Calculated properties

Q: What does DFT-r2SCAN give for Ga2TeS [R3m] (-3% uniaxial strain along [1-100])?
A: The calculated bandgap is 0.87 eV.

Q: What does DFT-HSE06 give for In₂Ga₂Al₂PN₅ [C2]?
A: The calculated minimum direct band gap is 1.306 eV.

Q: What does vdW-DF-C09 give for CuNiO2 [R-3m] (remark: doubtful: it includes the strain energy of another functional's geometry)?
A: The E_f is -0.92 eV atom⁻¹.

Task: estimate the GW (G0W0@PBEsol) result for Cd₄Sn₂S₃Se₃ [Cm] (using the Pb₄Sn₂S₃Se₃ cell parameters) (remark: doubtful: the cells may differ in a second way, such as a distortion that only some of them made, so their differences needn't come from the stated change).
Answer: calculated minimum direct band gap 1.256 eV

Q: What does DFT (LDA) give for CdClI [P21/m] (+3.6% uniaxial strain along [001]) (remark: doubtful: it relaxed to a cell whose proportions differ from the given one's by over 8%)?
A: The atomic volume is 27.8 Å^3/atom.

Q: What does PBEsol+DMFT give for CoNi₂In₃ [P3̄m1]?
A: The maximum long-time d-shell magnetic moment in the paramagnetic phase is 0.487 Bohr magnetons, the highest instantaneous on-site magnetic moment of the d electrons is 1.417 Bohr magnetons and the quasiparticle mass enhancement is 1.585.

Task: estimate the DFT-r2SCAN result for Co₂Pt₅Ni₃ [C2/m] (ε_biax = -0.8% in the (001) plane).
Answer: electronic DOS in a window of about ±0.2 eV centered on the Fermi energy 0.855 states/eV per atom, spin polarisation in the vicinity of the Fermi level -62.03 % and largest on-site spin moment 2.156 Bohr magnetons

Task: estimate the DFT-r2SCAN result for Fe₃Sn₂ [R3̄m] (at a pressure of 3 GPa).
Answer: electronic DOS in a window of about ±0.2 eV centered on the Fermi energy 0.460 states/eV per atom, spin polarisation in the vicinity of the Fermi level -15.64 % and largest on-site spin moment 2.424 Bohr magnetons
When Fe3Sn2 (R-3m) at ambient pressure is measured, the ordered moment is 2.1 μB (single crystal, for Fe, 5 K, saturation magnetization per Fe).